{"compound": "cadmium zinc selenide (CdZn3Se4)", "space_group": "Pm", "system": "on the lattice of MgZn3Se4", "method": "r²SCAN+D3(BJ)-ATM", "calculated band gap [eV]": 1.6, "measured": "CdZn3Se4 (alloy, F-43m): band gap 2.46 eV (film, 15 K, photoluminescence)"}
{"compound": "ZrCu2Pb2 intermetallic", "space_group": "I4/mmm", "system": "on the lattice of ZrCu2Ge2", "method": "DFT (r2SCAN)", "lowest optical phonon frequency at Γ (imaginary shown as negative) [cm^-1]": -71.87}
{"compound": "Ni2GeSb", "space_group": "P-6m2", "method": "PET-OMat-S (machine-learned potential)", "elastic stiffness constant C44 [GPa]": 63.75, "VRH Poisson's ratio": 0.343, "polycrystalline P-wave velocity [km/s]": 4.701, "isotropic aggregate V_S [km/s]": 2.296, "θ_D^el [K]": 305.9}
{"compound": "mercury zinc telluride (Hg3ZnTe4)", "space_group": "Amm2", "system": "at 1 GPa", "method": "Stillinger-Weber (force field)", "lowest optical phonon frequency at Γ (imaginary shown as negative) [cm^-1]": 39.02}
{"compound": "cesium aluminum silicide (CsAlSi)", "space_group": "P-6m2", "method": "DFT (PBEsol)", "ΔE_f [eV atom⁻¹]": 0.0}
{"compound": "rock-salt InAs", "space_group": "Fm-3m", "system": "+1% biaxial strain in the (001) plane", "method": "DFT (LDA)", "mean density of states in a window of roughly ±0.2 eV centred on E_F [states/eV per atom]": 0.596, "avg. Fermi velocity v_F [10⁵ m/s]": 8.359}
{"compound": "In3Ga intermetallic", "space_group": "Pm-3m", "method": "rSCAN", "mean density of states in a window of roughly ±0.2 eV centred on E_F [states/eV per atom]": 0.451}
{"compound": "ScIrPtSn intermetallic", "space_group": "I-4m2", "method": "hybrid DFT (HSE06)", "calculated band gap [eV]": 0.0}
{"compound": "CaTaO3", "space_group": "R3c", "method": "hybrid DFT (HSE06)", "mean density of states in a window of roughly ±0.2 eV centred on E_F [states/eV per atom]": 0.253}
{"compound": "zinc lead telluride (ZnPb3Te4)", "space_group": "P-43m", "method": "DFT (r2SCAN)", "ΔE_f [eV atom⁻¹]": -0.3}
{"compound": "Al2TeSe4", "space_group": "I4/m", "system": "-1% uniaxial strain along [110]", "method": "hybrid DFT (HSE06)", "calculated band gap [eV]": 2.2}
{"compound": "HgBa2O2Cl2", "space_group": "C2/m", "method": "SevenNet-l3i5 (machine-learned potential)", "ΔE_f [eV atom⁻¹]": -2.1}
{"compound": "InAuSSe", "space_group": "I2_12_12_1", "method": "optB88-vdW", "calculated band gap [eV]": 0.0}
{"compound": "spinel V2MgO4", "space_group": "Fd-3m", "system": "+1.6% uniaxial strain along [001]", "method": "DFT (r2SCAN)", "remark": "not the ground state", "net magnetic moment μ [μB/atom]": 0.6}
{"compound": "Zn2Mg4S3Se3", "space_group": "P3m1", "system": "on the lattice of Cd4Zn2S3Se3", "method": "CAM-B3LYP", "calculated minimum vertical band gap [eV]": 5.622}
{"compound": "MnAu4 intermetallic", "space_group": "I4/m", "method": "DFT (PBEsol)", "ΔE_f [eV atom⁻¹]": -0.1}
{"compound": "Pb5S2Se3", "space_group": "I4/mmm", "method": "GW (G₀W₀@HSE06)", "calculated band gap [eV]": 0.8}
{"compound": "ScNi5 intermetallic", "space_group": "F-43m", "system": "+0.8% biaxial strain in the (111) plane", "method": "DFT (r2SCAN)", "calculated band gap [eV]": 0.0}
{"compound": "Sr3SeO6", "space_group": "R-3", "method": "DFT (PBEsol)", "volumetric mass density [g cm⁻³]": 5.314, "mean NN distance [Å]": 2.014, "a-axis lattice constant [Å]": 5.873, "unit cell dimension c [Å]": 13.74, "mean radius of the first coordination shell around the strontium site [Å]": 2.670}
{"compound": "titanium palladium antimonide (TiPd2Sb)", "space_group": "P4/mmm", "method": "DFT (PBEsol)", "θ_D^el [K]": 311.5}
{"compound": "K2PbSSe", "space_group": "P21/m", "method": "DFT (PBEsol)", "ΔE_f [eV atom⁻¹]": -0.9}
{"compound": "titanium copper silicide (TiCuSi2)", "space_group": "P4/nmm", "method": "PET-OMat-S (machine-learned potential)", "bulk modulus [GPa]": 129}
{"compound": "YPt5 intermetallic", "space_group": "F-43m", "method": "BLYP", "atomic volume [A^3/atom]": 19}
{"compound": "Ag2CuC3N3S3", "space_group": "Cm", "system": "+3.6% biaxial strain in the (001) plane, other dimensions held", "method": "DFT (r2SCAN)", "static ε_r": 6}
{"compound": "niobium gallium silicide (Nb4GaSi)", "space_group": "I422", "method": "DFT (r2SCAN)", "mean density of states in a window of roughly ±0.2 eV centred on E_F [states/eV per atom]": 0.621}
{"compound": "yttrium gold telluride (Y2Au2Te)", "space_group": "P-6m2", "method": "DFT (r2SCAN)", "bulk modulus [GPa]": 72}
{"compound": "Al3Ga3N2As4", "space_group": "P3m1", "method": "DFT (LDA)", "atomic volume [A^3/atom]": 18}
{"compound": "CaPdAu6 intermetallic", "space_group": "I4/mmm", "method": "SCAN", "calculated band gap [eV]": 0.0}
{"compound": "CuRb5SbAs", "space_group": "R3m", "system": "on the lattice of Cs5CuSbAs", "method": "hybrid DFT (HSE06)", "lowest optical phonon frequency at Γ (imaginary shown as negative) [cm^-1]": 23.24}
{"compound": "Y3Zr intermetallic", "space_group": "Pm-3m", "method": "DFT (PBEsol)", "lowest optical phonon frequency at Γ (imaginary shown as negative) [cm^-1]": 106.2, "electron-phonon coupling constant λ": 0.509, "electronic mean free path at T = 300 K [nm]": 3.514}
{"compound": "cesium magnesium hydride (Cs2MgH4)", "space_group": "I4/mmm", "system": "+1.6% uniaxial strain along [100]", "method": "DFT (PBEsol)", "calculated minimum vertical band gap [eV]": 3.092}
{"compound": "MgB2C2", "space_group": "Pnnm", "method": "DFT (r2SCAN)", "a-axis lattice constant [Å]": 4.616, "lattice constant b [Å]": 7.204, "unit cell dimension c [Å]": 2.766, "volumetric mass density [g cm⁻³]": 2.526, "mean NN distance [Å]": 1.721, "shortest C nearest-neighbour distance [Å]": 1.570}